Simulation summary

Task: estimate the GGA-PBEsol result for Ru₅AgCo₄ in P4/mmm, No. 123.
Answer: energy of formation 0.26 eV/atom

Task: estimate the r²SCAN result for AlTi₃Ni₃Ru in R3m, No. 160.
Answer: density 6.848 g/cm³, mean distance to the nearest neighbour 2.462 Å, lattice constant a 4.209 Å, lattice constant c 21.23 Å and mean distance from the Ti site to its 14 nearest neighbours 2.779 Å

Q: What does DFT-LDA give for In₂AuPdZr₂Mg₂ in P4̄m2, No. 115 (remark: doubtful: it includes the strain energy of another functional's geometry)?
A: The energy of formation is -0.44 eV/atom.

Task: estimate the r²SCAN result for CoIr₂Nb in P4/mmm, No. 123.
Answer: bulk modulus 308 GPa

Q: What does DFT-LDA give for rock-salt NaCl in Fm-3m (+2.25% biaxial strain in the (110) plane)?
A: The lowest optical phonon at the zone centre (negative if imaginary) is 156.2 cm⁻¹, the mean electronic relative permittivity is 2.647 and the long-wavelength refractive index (mean over directions) is 1.627.
In experiments on unstrained NaCl (Fm-3m), the refractive index is 1.542 (powder, at 589 nm, grain immersion in white light). In experiments on unstrained NaCl (cubic, Fm-3m), the electronic permittivity is 2.25.

Task: estimate the PET-OMat-S (machine-learned potential) result for Ti2SiSbTe2 in P-4m2 (remark: doubtful: it includes the strain energy of another functional's geometry).
Answer: energy of formation -0.45 eV/atom

Task: estimate the GGA-PBEsol result for PbLa in Pm3̄m, No. 221.
Answer: density of states within about 0.2 eV of the Fermi level 1.430 states/eV per atom and mean Fermi velocity 3.819 10⁵ m/s

Task: estimate the GGA-PBEsol result for FeCuSb in P4/nmm, No. 129.
Answer: net moment 0.73 μB/atom
In the lab, FeCuSb (P4/nmm) shows a saturation moment per atom of 0.5667 μB (polycrystal, 2 K, SQUID magnetometry).